First-principles data

PBEsol predicts that a (1 1 0) slab of tiemannite (mercuric selenide) (film thickness 17.4 Å) has an ionization energy of 5.22 eV. Measurements on HgSe (F-43m) find an ionisation energy of 5.8 eV (photoelectric threshold).
LDA gives a (0 1 0)-oriented orthorhombic B2NbW surface (Amm2) (film thickness 6.4 Å) a DOS near EF (about ±0.2 eV) of 0.512 states/eV per atom.
HSE06@PBE gives a sheet of α-SnSe (Pnma) (2 layers) an ionization energy of 4.63 eV. In the lab, SnSe (orthorhombic (GeS-type, Pnma)) shows an ionisation energy of 4.92 eV ((100) face, XPS secondary cut-off).
MACE-MPA-0 (machine-learned potential) gives a neutral missing oxygen atom (next to 3 Ga) in hexagonal AlGaIn2O6 (P-6m2) (30-atom supercell, elemental reference states) an energy of formation of 4.62 eV.
PBE gives a (1 0 0)-oriented polar orthorhombic hafnium dioxide surface (Pca21) (film thickness 5.3 Å) an average nearest-neighbor distance ⟨dNN⟩ of 1.999 Å, a slab thickness between the outermost nuclei of 4.550 Å and a shortest interatomic distance d_min of 1.982 Å.
PBEsol gives Pb8SeS3Te4 (I4/mmm) a highest zone-center phonon frequency of the computed cell of 164.7 1/cm.
PBE+D3(BJ) predicts that a free-standing 2D crystal of rhombohedral SSb2Te2 (R3m) (2 layers thick) has an average nearest-neighbor distance ⟨dNN⟩ of 2.894 Å, an out-of-plane distance between the outermost atoms of 16.82 Å and a mean layer spacing of 9.690 Å.
PBEsol predicts that a copper atom occupying a zinc lattice site in cubic GeLi2Zn (F-43m) (substitution level 1/8) has a DOS near EF (about ±0.4 eV) of 0.073 states/eV per atom.
PBEsol gives a neutral missing gallium atom in tetragonal BaCuGaP2 (I-4m2) (supercell size: 25 atoms) (remark: doubtful) a DOS near EF (about ±0.4 eV) of 0.355 states/eV per atom.
PBEsol predicts that a neutral Cd interstitial in zinc-blende CdSe (F-43m) (32-atom cell) (remark: doubtful) has a calculated max. energy gap near EF of 0.506 eV. Experiment gives undoped CdSe (zincblende, F-43m) a band gap of 1.7 eV (300 K).
rev-vdW-DF2 gives an aluminum atom occupying a molybdenum lattice site (next to 6 Se) in hexagonal MoSeTe (P-6m2) (substitution level 1/8) an energy of substitution of 2.20 eV.
SCAN gives a tin atom occupying an aluminum lattice site (4-fold site) in trigonal Al2CS (P3m1) (substitution level 1/18) (remark: doubtful: it includes the strain energy of another functional's geometry) an energy of substitution of 3.95 eV.